Calculated properties

When tetragonal calcium acetylide (CaC2) in No. 139 is calculated with HSE06, the ω_max(Γ) in HSE06 without LO-TO splitting is 1945 cm-1, the IR intensity of the strongest mode (HSE06) is 691 km/mol per formula unit, the HSE06 total integrated infrared absorption intensity per unit volume is 20.00 km/mol per Å³, the HSE06 intensity of the strongest IR band as a share of the total IR intensity is 72 % and the HSE06 frequency of the most intense IR mode is 225 cm-1. Experimentally, CaC2 (I4/mmm) has a highest zone-centre phonon of 1858 cm⁻¹ (Raman).
We ran r2SCAN+D4 on tetragonal HfSe in No. 129 and found that its maximum directional plasma frequency ωp,max is 3.28 eV, its ρλ is 25.0 10⁻¹⁶ Ω m², its resistivity–mean free path product along the most favorable axis is 21.0 10⁻¹⁶ Ω m² and its highest ρλ among the transport axes is 40.5 10⁻¹⁶ Ω m².
When trigonal MgCdInAsSe2 in No. 156 (bands: hse06, direction: fastest, kelvin: 300, field: 100, length: 50) is calculated with ensemble Monte Carlo (on r2SCAN's valleys corrected by HSE06), the peak electron drift velocity is 2.23 10⁷ cm/s, the field strength at which the electron drift velocity rises to 90% of its maximum is 13 kV/cm, the field strength at which the electron drift velocity vd peaks is 18 kV/cm, the relative decrease in electron velocity between the peak-velocity field and twice that field is 28 %, the electron vd (100 kV/cm) is 0.82 10⁷ cm/s and the average energy per electron in an electric field of 100 kV/cm is 1.228 eV.
We ran G₀W₀@r2SCAN, with spin-orbit coupling where it matters, at 300 K on ScInS2 in R-3m and found that its m*_DOS (electrons, G0W0) is 1.61 mₑ.
When a (01-18)-oriented rhombohedral AlGe8Sb surface in No. 160 is calculated with r2SCAN+rVV10, the surface formation energy is 1.09 J m⁻².
We ran r2SCAN on a (211)-oriented cubic Ba4Pd6Sb17 surface in No. 217 (remark: perhaps lowered by a distortion) and found that its surface formation energy is 0.10 J m⁻².
When triclinic NaAsP2O7 in No. 1 (gap: HSE06, wavelength: 589, thickness: 500) is calculated with r2SCAN with independent particles and HSE06's gap, at 589 nm, the index of refraction at λ = 589 nm (if hν is below the direct bandgap) is 1.74 and the refractive-index anisotropy Δn at 589 nm (when below the direct energy gap) is 0.043.
When lithium niobite (LiNbO2) (gap: HSE06, wavelength: 288, period: 79, width: 24, height: 118) is calculated with Meep, on r2SCAN with the gap of HSE06, the wire-grid extinction ratio (ER) at λ = 288 nm is 26.4 dB and the WGP transmittance at 288 nm is 66 %.